Ag6Au2Mn (P-1, #2), -1% uniaxial strain along [100] by r2SCAN -> magnetization M 0.49 μ_B/atom
Ba3V2O8 (R-3m), -0.5% uniaxial strain along [1-100] by HSE06 -> computed band gap 5.33 eV; vs experiment: unstrained Ba3V2O8 (R-3m): optical gap = 3.57 eV (powder, diffuse reflectance edge)
POI3 (Pmn21), +1.5% uniaxial strain along [001] by HSE06+D3 (remark: doubtful: the differences between the cells may be largely numerical noise or rounding) -> computed direct gap Eg,dir 3.263 eV
Ca2Cu2O2S2Zn (I4/mmm, #139) by HSE06 -> computed band gap 2.19 eV